Simulation summary

SnIn$_{3}$Cl$_{5}$ (Pc) by r2SCAN+rVV10 => theoretical minimum direct band gap 2.22 eV
LiAlS$_{2}$ (lithium aluminum disulfide) (P3m1) by DFT-HSE06 => theoretical minimum direct band gap 2.58 eV
Cs$_{3}$S$_{5}$ (P1) by DFT-HSE06 => theoretical minimum direct band gap 2.55 eV
cotunnite hafnia by DFT-HSE06 => theoretical minimum direct band gap 4.98 eV; vs experimental value: HfO2 (monoclinic, P21/c): smallest direct gap = 5.61 eV (powder, 300 K, diffuse reflectance)